When C18H8B2N4O4 (space group P-1) (at 1 GPa) is calculated with HSEsol, the computed E_g is 0.99 eV.

When the titanium selenide TiSe (space group Pnma) is calculated with DFT-r2SCAN, the mean atomic volume is 17.6 Å^3/atom. In the lab, TiSe (Pnma) shows a volume of 17.56 Å³/atom (diffraction).

We ran DFT-HSE06 on Ga6BN2As5 (space group Cm) and found that its computed E_g is 0.96 eV.

We ran PET-MAD-S 1.6+D3(BJ) (machine-learned potential) on the rubidium protactinium fluoride RbPaF6 (space group Cmme) and found that its min. optical phonon freq. at Γ (imag. as negative) is -83.13 1/cm.

When the uranium copper phosphide UCu2P2 (space group P-3m1) (ε_biax = +1.5% in the (10-10) plane) is calculated with DFT-PBEsol, the mean atomic volume is 16.4 Å^3/atom.

When SO3 (space group P21/c) (ε_[001] = +1%, uniaxial) is calculated with rev-vdW-DF2, the hole effective mass m_h* harmonically averaged over directions is 3.723 m0, the strain energy per atom is -0.110 meV atom⁻¹ and the σ_uniaxial (tensile > 0) is 0.194 GPa.

We ran DFT-HSE06 on zinc-blende WC and found that its DOS near E_F (about ±0.2 eV) is 0.375 states/eV per atom and its average Fermi velocity is 5.710 10⁵ m/s.

We ran DFT-PBEsol on Cr2Pd3Ir3 intermetallic (space group Fmmm) and found that its total magnetic moment per atom is 0.43 μB per atom.

When Ta4Pt5Pd (space group P4/mmm) (+4.5% uniaxial strain along [100]) is calculated with HISS+SOC, the DOS near E_F (about ±0.2 eV) is 0.535 states/eV per atom.

When Ti6CoPt intermetallic (space group I4/mmm) (ε_biax = -2% in the (001) plane) is calculated with MACE-MPA-0 (machine-learned potential), the mean atomic volume is 15.7 Å^3/atom.

We ran TASK on C6H18Br2N2Pd (space group C2/m) (lattice parameters set to C6H18Cl2N2Pd values) and found that its computed E_g is 2.46 eV.

When GeTeF6 (space group R-3) is calculated with DFT-HSE06, the m_e* is 0.36 m0.

When Ca8Bi3PO2 (space group Amm2) is calculated with MACE-MPA-0 (machine-learned potential), the ΔH_f is -1.58 eV atom⁻¹.

When the zirconium cobalt silicide ZrCoSi (space group Pnma) is calculated with DFT-PBEsol, the mean atomic volume is 14.4 Å^3/atom.

We ran PET-OMAD-S (machine-learned potential) on CaPtO3 (space group Cmcm) (+2.25% shear strain between [100] and [010]) and found that its strain energy per atom is 1.436 meV atom⁻¹ and its shear stress is 1.794 GPa.

We ran DFT-r2SCAN on CuGe4Se3Te2 (space group I4mm) (P = 2 GPa) and found that its volume change is -3.877 %.